Relaxed structures from a DFT study of Na on In's site in InP (F-43m)

They can include metastable forms and reference structures, such as a clean host or a free molecule. Learned potentials proposed many of the starting structures, and made any amorphous part.

A periodic cell (In26NaP27, net moment 2 μB), relaxed in HSE06 with forces of up to 0.15 eV/Å left:
54
Lattice="-8.8286 0 8.8286 0 8.8286 8.8286 -8.8286 8.8286 0" pbc="T T T"
In -5.824 5.85 0.034
In -5.895 2.96 2.945
In -2.974 0.067 2.957
In -8.806 5.868 3
P -4.427 4.431 4.414
P -7.352 7.386 4.419
P -10.301 10.327 4.417
In -5.863 0.062 5.838
In -0.047 5.868 5.825
In -2.957 2.966 5.881
In -11.774 5.893 5.885
In -5.893 5.91 5.889
In -8.844 8.844 5.886
P -7.367 4.429 7.345
P -4.426 7.397 7.343
P -10.311 7.366 7.355
P -13.251 10.321 7.36
P -7.367 10.312 7.357
P -10.305 13.251 7.356
In -5.929 2.947 8.826
In -8.843 5.888 8.824
In -2.996 5.886 8.781
In -11.784 8.841 8.822
In -5.897 8.848 8.838
In -8.835 11.781 8.833
Na -8.702 17.446 8.879
P -10.319 4.428 10.301
P -13.247 7.38 10.314
P -7.374 7.366 10.292
P -16.156 10.336 10.345
P -10.313 10.309 10.297
P -4.424 10.332 10.288
P -13.258 13.245 10.297
P -7.364 13.254 10.303
P -10.466 16.031 10.458
In -8.836 2.949 11.738
In -11.778 5.905 11.776
In -5.9 5.899 11.754
In -8.833 8.843 11.768
In -14.708 8.884 11.785
In -11.784 11.789 11.772
P -10.321 7.389 13.242
P -7.38 10.328 13.24
P -16.181 13.238 13.225
P -13.242 16.187 13.229
P -13.227 10.318 13.263
P -10.303 13.228 13.264
In -14.717 11.784 14.712
In -11.733 8.912 14.758
In -8.876 11.748 14.767
P -15.991 15.987 15.987
P -10.241 10.254 16.249
P -13.215 13.221 16.186
In -11.718 11.742 17.619

A periodic cell (In26NaP27, net moment 2 μB), relaxed in DD-RSH-CAM:
54
Lattice="-8.8286 0 8.8286 0 8.8286 8.8286 -8.8286 8.8286 0" pbc="T T T"
In -5.819 5.848 0.036
In -5.895 2.965 2.946
In -2.973 0.07 2.957
In -8.81 5.873 3.001
P -4.426 4.435 4.417
P -7.353 7.389 4.42
P -10.302 10.33 4.42
In -5.861 0.067 5.838
In -0.047 5.865 5.82
In -2.956 2.97 5.885
In -11.773 5.894 5.887
In -5.894 5.915 5.891
In -8.843 8.846 5.888
P -7.369 4.432 7.345
P -4.427 7.4 7.343
P -10.311 7.368 7.357
P -13.25 10.324 7.362
P -7.367 10.315 7.358
P -10.305 13.256 7.36
In -5.935 2.945 8.825
In -8.843 5.889 8.827
In -2.997 5.89 8.787
In -11.783 8.843 8.824
In -5.896 8.85 8.839
In -8.835 11.785 8.834
Na -8.702 17.401 8.854
P -10.32 4.429 10.302
P -13.248 7.383 10.316
P -7.374 7.368 10.293
P -16.177 10.318 10.32
P -10.312 10.312 10.299
P -4.425 10.336 10.29
P -13.263 13.241 10.296
P -7.365 13.259 10.305
P -10.457 16.045 10.453
In -8.836 2.941 11.731
In -11.778 5.908 11.777
In -5.901 5.899 11.755
In -8.833 8.845 11.77
In -14.717 8.889 11.778
In -11.785 11.79 11.773
P -10.322 7.392 13.243
P -7.381 10.332 13.241
P -16.183 13.231 13.219
P -13.241 16.186 13.229
P -13.23 10.316 13.261
P -10.304 13.227 13.267
In -14.717 11.784 14.712
In -11.731 8.916 14.763
In -8.878 11.746 14.772
P -15.98 15.98 15.979
P -13.211 13.216 16.186
P -10.224 10.24 16.265
In -11.713 11.736 17.621
